DFT results

r2SCAN+rVV10 run on hexagonal Sr₃Ba₃As₂P₄ (P-62m) finished: computed E_g = 0.74 eV
HSE run on monoclinic MoBaO₃ (Cm) finished: computed E_g = 0.95 eV
r²SCAN run on tetragonal Pd₁₅Mn₄Sc (P4/mmm) finished: computed E_g = 0.00 eV
HSE run on tetragonal CoNiMg₃₀O₃₂ (P4/mmm) finished: computed E_g = 4.73 eV
HSE run on orthorhombic NiSr₂Si (Amm2) finished: computed E_g = 0.00 eV
HSE run on Rb4CaBr6 (R-3c) finished: computed E_g = 5.54 eV
HSE run on hexagonal Sc₂SbP (P6₃/mmc) finished: computed E_g = 0.00 eV
GW (G₀W₀@r2SCAN) run on monoclinic CdAg₂SiTeS₃ (Cm) finished: computed E_g = 1.67 eV
HSE run on tetragonal MnCa₂O₃ (I4/mmm) finished: computed E_g = 3.92 eV
HSE run on rhombohedral GaNiF₆ (R-3) finished: computed E_g = 3.45 eV
r²SCAN run on trigonal Au₃Mg₂Y (P-3m1) finished: computed E_g = 0.00 eV
HSE run on orthorhombic CoGdCsO₃ (Cmcm) finished: computed E_g = 2.54 eV
r2SCAN+rVV10 run on monoclinic U₂CrRb₂S₆ (C2/m) finished: computed E_g = 0.00 eV
GW (G₀W₀@r2SCAN) run on orthorhombic MoMg₃N₄ (Pmn2₁) finished: computed E_g = 4.73 eV
HSE run on inverse spinel nickel gallate (P4₁22) finished: computed E_g = 3.62 eV; vs experiment: NiGa2O4 (alloy, Fd-3m): band gap = 3.8 eV (film, spectroscopic ellipsometry)
HSE run on orthorhombic Ca₃LiP₂H (Pnma) finished: computed E_g = 2.35 eV